{"compound": "Cu2O", "space_group": "#224", "system": "+0.5% biaxial strain in the (001) plane", "method": "MS2", "hole mass (harmonic mean over directions) [m_e]": 0.333, "experiment": "unstrained Cu2O (cuprite, Pn-3m): hole mass = 0.7 m_e (single crystal, 1.2 K, magneto-absorption up to 32 T with exciton level fit)"}
{"compound": "ordered In0.5Al0.5P", "space_group": "#115", "system": "+1.6% uniaxial strain along [110], other dimensions held", "method": "GFN1-xTB (tight binding)", "energy relative to the unstrained cell [meV/atom]": 1.835, "uniaxial stress, positive in tension [GPa]": 1.541}